DFT results

Formula	Space group	System	Theory	Remark	Result	experiment
Mg2MnFe2O5	P1	-	r²SCAN	-	largest spin moment on one atom 4.450 μB	-
B3NP2	Imm2	+1% biaxial strain in the (100) plane	GGA-PBE	-	electron effective mass 0.38 electron masses	-
CaSnO2	Pmma	-	GGA-PBEsol	-	electron effective mass 0.24 electron masses	-
zinc blende CdS	F-43m, No. 216	-	MACE-MPA-0+D3(BJ) (machine-learned potential)	-	volume 25.3 Å³ per atom	volume = 24.81 Å³/atom (diffraction)
Zn3In2S6	P3m1	+2.25% uniaxial strain along [1-100]	LDA	doubtful: the gap is so narrow that the bands may be crossed or inverted	theoretical smallest direct gap 0.030 eV	unstrained Zn3In2S6 (P3m1): band gap = 2.8 eV (optical absorption)
HfTa4C5	R-3m, No. 166	+1% equibiaxial strain in (0001)	GGA-PBEsol	-	strain normal to the (0001) plane -0.699 %	-
Cr3Ge	Pm-3n	-	MACE-MPA-0 (machine-learned potential)	-	formation energy -0.11 eV per atom	-
TaMo3S8	Pmm2, No. 25	under uniaxial strain of -2.4% in the [001] direction, other dimensions fixed	r2SCAN+D3(BJ)	-	density of states within about 0.4 eV of the Fermi level 0.217 states/eV per atom; energy relative to the unstrained cell 8.048 meV/atom; uniaxial stress, positive in tension -5.805 GPa	-
In4NPAs2	Pm, No. 6	Pm ordered phase, 46% dissimilar pairs	GGA-PBE	-	lattice constant a 6.787 Å; lattice constant b 4.106 Å; lattice constant c 7.169 Å; density 5.438 g/cm³; mean distance to the nearest neighbour 2.417 Å	-
HfZr2TiO8	I-42m, No. 121	uniaxial strain ∥ [100]: -1.5%	r²SCAN	-	volume 10.9 Å³ per atom	-
CuScO2	R-3m, No. 166	fixed CuInO2 cell	GW (G₀W₀@PBE)	-	theoretical smallest direct gap 3.559 eV	unstrained CuScO2 (3-layer polytype, R-3m): optical gap = 3.88 eV (powder, UV-vis absorption spectra)
wurtzite BAs	-	-	GFN1-xTB (tight binding)	-	volume 13.1 Å³ per atom	BAs (F-43m): volume = 13.63 Å³/atom (diffraction)